Simulation summary

1. TiCuAl$_{6}$ (Cmmm, no. 65): TASK DOS within ~0.2 eV of E$_{F}$ 0.625 states/eV per atom
2. calcium hexafluoroplumbate (Fm-3m, no. 225): DFT-PBEsol ε$_{∞}$ (isotropic average) 2.079, n$_{avg}$ (long-wavelength limit, mean over directions) 1.442, birefringence (n$_{e}$ − n$_{o}$) 0.000, frequency of the lowest Γ-point optical mode (negative values denote imaginary frequencies) -25.77 cm⁻¹
3. full-Heusler MnCo$_{2}$Sn: PET-OMat-S (machine-learned potential) cell volume per atom 13.4 Å³ per atom [expt.: volume 13.57 Å³/atom (diffraction)]
4. InGa$_{5}$P$_{6}$ (P-4m2, no. 115): PET-MAD-S 1.6 (machine-learned potential) Tr(κ$_{L}$)/3 at room temperature 45.12 W m-1 K-1, lattice thermal conductivity perpendicular to the c axis at room temperature 52.70 W m-1 K-1, c-axis lattice thermal conductivity at room temperature 29.97 W m-1 K-1, direction-averaged lattice contribution to the thermal conductivity at room temperature with every element isotopically pure 47.48 W m-1 K-1